## Zn3S2Te (Imm2), neutral V_{Zn} center (next to 2 S and 2 Te), 30-atom cell
DFT-LDA results
calculated largest eigenvalue gap in the neighborhood of the Fermi level: 0.760 eV
calculated electronic gap between occupied and empty levels: 0.760 eV

## Cd7ZnS2Se6 (Pm), Ga_{Cd} center (site 4 of 7), 1 in 14
N12 results
calculated largest eigenvalue gap in the neighborhood of the Fermi level: 0.496 eV
calculated electronic gap between occupied and empty levels: 0.000 eV

## Mg4STe3 (Pmn21), Cl substituting for S, 1 in 4
HSE06 hybrid DFT results
calculated largest eigenvalue gap in the neighborhood of the Fermi level: 3.006 eV
calculated electronic gap between occupied and empty levels: 0.000 eV

## Cd2HgSe3 (Cm)
r2SCAN meta-GGA results
calculated largest eigenvalue gap in the neighborhood of the Fermi level: 0.437 eV
calculated electronic gap between occupied and empty levels: 0.437 eV

## MgPb3Sn2S6 (P3m1)
B3LYP results
calculated largest eigenvalue gap in the neighborhood of the Fermi level: 0.841 eV
calculated electronic gap between occupied and empty levels: 0.841 eV

## 1T-HfSe2 (P-3m1), Te_{Hf} center, 25% Te
HSE06 hybrid DFT results
calculated largest eigenvalue gap in the neighborhood of the Fermi level: 1.582 eV
calculated electronic gap between occupied and empty levels: 1.582 eV
measured: undoped HfSe2 (1T octahedral layered, P-3m1): band gap = 1.13 eV

## 2H-tin disulfide, Re on the Sn site, 1 in every 9 substituted
DD-RSH-CAM results
calculated largest eigenvalue gap in the neighborhood of the Fermi level: 1.833 eV
calculated electronic gap between occupied and empty levels: 1.833 eV
total spin magnetic moment of the cell: 3 μ_B
largest local spin magnetic moment μ_spin: 2.533 μ_B
measured: undoped SnS2 (P-3m1): band gap = 2.31 eV

## ScGaAl4N6 (P3m1), neutral V_{Al} center (site 4 of 4), 36-atom cell
PBE0 results
remark: doubtful: the moment doesn't fit the electron count, so bands are partly filled on this k-mesh
calculated largest eigenvalue gap in the neighborhood of the Fermi level: 2.698 eV
calculated electronic gap between occupied and empty levels: 0.000 eV
total spin magnetic moment of the cell: 1.5 μ_B
largest local spin magnetic moment μ_spin: 0.549 μ_B

## Zn4P6N12O (I-43m), Sb substituting for Zn, 1 in 8
SCAN0 results
calculated largest eigenvalue gap in the neighborhood of the Fermi level: 3.061 eV
calculated electronic gap between occupied and empty levels: 0.000 eV
total spin magnetic moment of the cell: 1 μ_B
largest local spin magnetic moment μ_spin: 0.491 μ_B

## TaP (I4_1md)
B3PW91 results
remark: doubtful
calculated largest eigenvalue gap in the neighborhood of the Fermi level: 0.266 eV
calculated electronic gap between occupied and empty levels: 0.266 eV
measured: band gap = 0 eV (metallic, no gap)

## Mg2SiO4 (P-3m1), Au_{Si} center, 1 in 6
DFT (PBEsol) results
calculated largest eigenvalue gap in the neighborhood of the Fermi level: 1.608 eV
calculated electronic gap between occupied and empty levels: 0.736 eV
measured: undoped Mg2SiO4 (forsterite, Pnma): band gap = 8.8 eV

## Ag2CdSiS2Se2 (C2), Te_{Se} center, 1 in 8
HSE12 results
calculated largest eigenvalue gap in the neighborhood of the Fermi level: 1.851 eV
calculated electronic gap between occupied and empty levels: 1.851 eV

## HgGeF6 (R-3)
DFT-LDA results
calculated largest eigenvalue gap in the neighborhood of the Fermi level: 2.514 eV
calculated electronic gap between occupied and empty levels: 2.514 eV

## B-Nb2O5, Rh_{Nb} center, 1 in 8
HSE06 hybrid DFT results
calculated largest eigenvalue gap in the neighborhood of the Fermi level: 1.961 eV
calculated electronic gap between occupied and empty levels: 1.961 eV
total spin magnetic moment of the cell: 2 μ_B
largest local spin magnetic moment μ_spin: 0.805 μ_B
measured: undoped Nb2O5 (amorphous): band gap = 3.4 eV

## Cs2HfF4Cl2 (C2/m)
HSE12 results
calculated largest eigenvalue gap in the neighborhood of the Fermi level: 7.751 eV
calculated electronic gap between occupied and empty levels: 7.751 eV

## Al5P2Sb3 (I-4m2), Si_{P} center, 1 in 10
HSE06 hybrid DFT results
calculated largest eigenvalue gap in the neighborhood of the Fermi level: 1.288 eV
calculated electronic gap between occupied and empty levels: 0.000 eV